Calculated properties

monoclinic Hf2S10SnTi2 (space group C2/m)
functional: HSE06+D3(BJ)
computed minimum direct band gap: 1.516 eV

triclinic C14H16Cl2N2O6 (space group P-1), under biaxial strain of +2.4% in the (100) plane
functional: HSE06+D3(BJ)
computed minimum direct band gap: 2.451 eV

V2SnO6 (space group C2/c), on the lattice of Ta2SnO6
functional: vdW-DF
computed minimum direct band gap: 1.101 eV

PbCd3SeTe3 (space group R3m)
functional: PBE0
computed minimum direct band gap: 2.441 eV

monoclinic RbSc5Te8 (space group C2/m), uniaxial strain ∥ [100]: +1%
functional: HSE06 hybrid DFT
computed minimum direct band gap: 1.296 eV

monoclinic F4GaH2K3 (space group C2/m)
functional: HSE06 hybrid DFT
computed minimum direct band gap: 7.217 eV

C22H4F8O2 (space group P-1)
functional: HISS
computed minimum direct band gap: 3.041 eV

Ga2Al2NAs3 (space group Cm)
functional: HSE12s
computed minimum direct band gap: 0.263 eV

rhombohedral Al3As6Ga4N (space group R3m)
functional: GW (G₀W₀@HSE06)
computed minimum direct band gap: 0.639 eV

InAl4NSb4 (space group I-4), at 1 GPa
functional: HSE06 hybrid DFT
computed minimum direct band gap: 1.418 eV
Hill-averaged shear modulus G_H: 37.28 GPa
Hill-averaged Young's modulus: 96.00 GPa
elastic stiffness constant C11: 116.9 GPa
elastic stiffness constant C12: 49.77 GPa
elastic stiffness constant C13: 59.47 GPa

AgAlS2 (space group P3m1), +1% uniaxial strain along [11-20], other dimensions held
functional: B3PW91
computed minimum direct band gap: 3.193 eV
observed: unstrained AgAlS2 (I-42d): band gap 3.19 eV (single crystal, 300 K, thermoreflectance)

monoclinic NaHSe (sodium hydroselenide) (space group P21/m), shear strain of +1.5% between the [001] and [010] directions
functional: GLLB-SC
computed minimum direct band gap: 5.013 eV

orthorhombic ZrO2 (zirconium(IV) oxide) (space group Pbcn)
functional: DD-r²SCANH
computed minimum direct band gap: 6.630 eV
observed: ZrO2 (monoclinic, P21/c): smallest direct gap 5.3 eV (electron energy loss spectroscopy)

zinc-blende cadmium monosulfide (space group F-43m), shear strain of +2.25% between the [110] and [001] directions
functional: TASK
computed minimum direct band gap: 2.555 eV
observed: unstrained CdS (zincblende, F-43m): band gap 2.4 eV (300 K, direct)

triclinic C22H10Cl4N2 (space group P-1)
functional: HSE06+D3
computed minimum direct band gap: 2.107 eV

orthorhombic Ga2Ru (space group Fddd), under biaxial strain of +1% in the (001) plane
functional: HSE06 hybrid DFT
computed minimum direct band gap: 1.518 eV
strain-induced change in total energy: 2.372 meV atom⁻¹
mean in-plane stress (negative in compression): 2.961 GPa

monoclinic AgAuK2P2Rb2 (space group Pm), under biaxial strain of +1.5% in the (010) plane
functional: HSE06 hybrid DFT
computed minimum direct band gap: 1.744 eV
strain-induced change in total energy: 1.702 meV atom⁻¹
mean in-plane stress (negative in compression): 0.609 GPa

tetragonal CdTa2O6 (cadmium metatantalate) (space group P42/mnm)
functional: r2SCAN meta-GGA
computed minimum direct band gap: 3.186 eV

cubic O8SnSr6 (space group Fm-3m)
functional: DFT (PBEsol)
computed minimum direct band gap: 2.510 eV

orthorhombic AgCu3Te4Ti (space group I222), biaxially strained by -2.4% in the (001) plane, cell otherwise fixed
functional: ωB97X
computed minimum direct band gap: 5.752 eV

monoclinic ordered Sn0.5Si0.5SSe (space group C2/m)
functional: r²SCAN+D3(BJ)
remark: doubtful: the gap is so narrow that the bands may be crossed or inverted
computed minimum direct band gap: 1.124 eV

monoclinic Br4C6O6Ru2 (space group C2/m), at 8 GPa
functional: DFT-LDA
computed minimum direct band gap: 2.001 eV

C2N2S3 (space group Pnma), at 8 GPa
functional: evGW0@r²SCAN
computed minimum direct band gap: 4.244 eV

Sr2HfPbO6 (space group R3)
functional: CAM-B3LYP
computed minimum direct band gap: 7.239 eV